Simulation summary

Al2 Co4 Ge1 Si3 [Cm, no. 8]
functional: r²SCAN
density: 6.029 g/cm³
mean distance to the nearest neighbour: 2.293 Å
lattice constant a: 11.46 Å
lattice constant b: 3.918 Å
lattice constant c: 6.794 Å
β of the conventional cell: 126.3 °

Co1 Ge1 Ti1 [Pnma, no. 62]
functional: r²SCAN
density: 7.317 g/cm³
mean distance to the nearest neighbour: 2.437 Å
lattice constant a: 6.202 Å
lattice constant b: 3.779 Å
lattice constant c: 6.950 Å
mean distance from Co to its 12 nearest neighbours: 2.650 Å

ScGaO3 [P63cm]
functional: HSE
density: 4.951 g/cm³
mean distance to the nearest neighbour: 1.963 Å
lattice constant a: 5.728 Å
lattice constant c: 11.52 Å
mean distance from Sc to its 7 nearest neighbours: 2.194 Å

Zn3Al3As2PS3 [Cm]
functional: GGA-PBEsol
density: 3.710 g/cm³
mean distance to the nearest neighbour: 2.341 Å
lattice constant a: 6.742 Å
lattice constant b: 11.68 Å
lattice constant c: 6.689 Å
β of the conventional cell: 109.6 °

Fe3CoSn4 [Im-3m]
functional: GGA-PBEsol
remark: not the ground state
density: 9.857 g/cm³
mean distance to the nearest neighbour: 2.677 Å
lattice constant a: 6.182 Å
mean distance from Co to its 8 nearest neighbours: 2.677 Å
mean distance from Fe to its 8 nearest neighbours: 2.677 Å

In1 N1 O2 [P3_121, no. 152]
functional: r²SCAN
density: 4.326 g/cm³
mean distance to the nearest neighbour: 1.634 Å
lattice constant a: 5.454 Å
lattice constant c: 7.190 Å
mean distance from In to its 10 nearest neighbours: 2.999 Å

TaNb3N5 [Cm]
functional: r²SCAN
density: 8.684 g/cm³
mean distance to the nearest neighbour: 2.109 Å
lattice constant a: 9.718 Å
lattice constant b: 4.278 Å
lattice constant c: 6.877 Å
β of the conventional cell: 134.9 °

La3 O3 Sb1 [C2/m, no. 12]
functional: r²SCAN
density: 6.277 g/cm³
mean distance to the nearest neighbour: 2.496 Å
lattice constant a: 13.88 Å
lattice constant b: 4.123 Å
lattice constant c: 12.36 Å
β of the conventional cell: 118.7 °
measured: a = 13.856, b = 4.105, c = 12.343 Å (293 K, X-ray diffraction, on the paper's own axes)

B3 Ga5 Ta2 W4 [C2, no. 5]
functional: r²SCAN
density: 12.63 g/cm³
mean distance to the nearest neighbour: 2.184 Å
lattice constant a: 5.219 Å
lattice constant c: 4.815 Å
β of the conventional cell: 90.83 °
mean distance from B to its 2 nearest neighbours: 2.015 Å

As4 La1 P2 Y5 [C2/m, no. 12]
functional: r²SCAN
density: 5.248 g/cm³
mean distance to the nearest neighbour: 2.891 Å
lattice constant a: 7.154 Å
lattice constant b: 12.39 Å
lattice constant c: 7.154 Å
β of the conventional cell: 109.5 °

Ag1 In1 Se1 Te1 [I2_12_12_1, no. 24]
functional: r²SCAN
density: 5.754 g/cm³
mean distance to the nearest neighbour: 2.683 Å
lattice constant a: 6.288 Å
lattice constant b: 6.395 Å
lattice constant c: 12.32 Å
mean distance from Te to its 4 nearest neighbours: 2.788 Å

SnGeSe2S2 [P1]
functional: r2SCAN+D3(BJ)
density: 4.116 g/cm³
mean distance to the nearest neighbour: 2.309 Å
lattice constant a: 6.236 Å
lattice constant b: 6.289 Å
lattice constant c: 8.631 Å
mean distance from Ge to its 4 nearest neighbours: 2.298 Å

Ir1 Mn1 Ru4 [Pm, no. 6]
functional: GGA-PBEsol
density: 13.73 g/cm³
mean distance to the nearest neighbour: 2.607 Å
lattice constant a: 4.589 Å
lattice constant b: 2.655 Å
lattice constant c: 6.468 Å
β of the conventional cell: 90.03 °

Sr3Zn3Cd2InGa6 [C2]
functional: r²SCAN
density: 6.154 g/cm³
mean distance to the nearest neighbour: 2.740 Å
lattice constant a: 6.210 Å
lattice constant b: 11.31 Å
lattice constant c: 9.819 Å
β of the conventional cell: 107.8 °

Cd3 Hg6 Se4 Te8 Zn3 [C2, no. 5]
functional: r²SCAN
density: 6.773 g/cm³
mean distance to the nearest neighbour: 2.668 Å
lattice constant a: 8.958 Å
lattice constant b: 37.49 Å
lattice constant c: 6.330 Å
β of the conventional cell: 134.8 °

Ag7 In1 Sn2 [C2/m, no. 12]
functional: r²SCAN
density: 9.570 g/cm³
mean distance to the nearest neighbour: 2.946 Å
lattice constant a: 15.53 Å
lattice constant b: 4.145 Å
lattice constant c: 6.087 Å
β of the conventional cell: 101.2 °

Cs2 H4 Pd1 [I4/mmm, no. 139]
functional: HSE
density: 3.530 g/cm³
mean distance to the nearest neighbour: 2.088 Å
lattice constant a: 6.429 Å
lattice constant c: 8.564 Å
mean distance from Cs to its 8 nearest neighbours: 3.184 Å

Cr1 Ir6 Mn1 [P-6m2, no. 187]
functional: r²SCAN
density: 19.02 g/cm³
mean distance to the nearest neighbour: 2.659 Å
lattice constant a: 5.422 Å
lattice constant c: 4.322 Å
mean distance from Cr to its 12 nearest neighbours: 2.684 Å
mean distance from Mn to its 12 nearest neighbours: 2.686 Å

As1 Ca2 Cu8 Sb3 [Amm2, no. 38]
functional: r²SCAN
density: 6.968 g/cm³
mean distance to the nearest neighbour: 2.611 Å
lattice constant a: 4.065 Å
lattice constant b: 11.14 Å
lattice constant c: 10.83 Å
mean distance from Sb to its 6 nearest neighbours: 2.644 Å

Nb3VS12 [P1]
functional: rev-vdW-DF2
density: 3.979 g/cm³
mean distance to the nearest neighbour: 2.238 Å
lattice constant a: 4.943 Å
lattice constant b: 6.690 Å
lattice constant c: 9.081 Å
mean distance from Nb to its 8 nearest neighbours: 2.559 Å

Sc3GaAl2P6 [C222]
functional: HSE
density: 3.011 g/cm³
mean distance to the nearest neighbour: 2.392 Å
lattice constant a: 6.356 Å
lattice constant b: 12.36 Å
lattice constant c: 6.238 Å
mean distance from Ga to its 4 nearest neighbours: 2.351 Å

Cu1 In1 Se3 Sr1 [Cmcm, no. 63]
functional: r²SCAN
density: 5.885 g/cm³
mean distance to the nearest neighbour: 2.620 Å
lattice constant a: 4.059 Å
lattice constant b: 13.17 Å
lattice constant c: 10.62 Å
mean distance from Se to its nearest neighbour: 2.463 Å

Sc6AlGaO2 [Fmmm]
functional: r²SCAN
density: 3.899 g/cm³
mean distance to the nearest neighbour: 2.355 Å
lattice constant a: 6.566 Å
lattice constant b: 8.470 Å
lattice constant c: 12.20 Å
mean distance from Ga to its 16 nearest neighbours: 3.258 Å

NaAgZn2In2S6 [Pm]
functional: GGA-PBEsol
density: 4.122 g/cm³
mean distance to the nearest neighbour: 2.380 Å
lattice constant a: 5.777 Å
lattice constant b: 3.942 Å
lattice constant c: 12.09 Å
β of the conventional cell: 90.16 °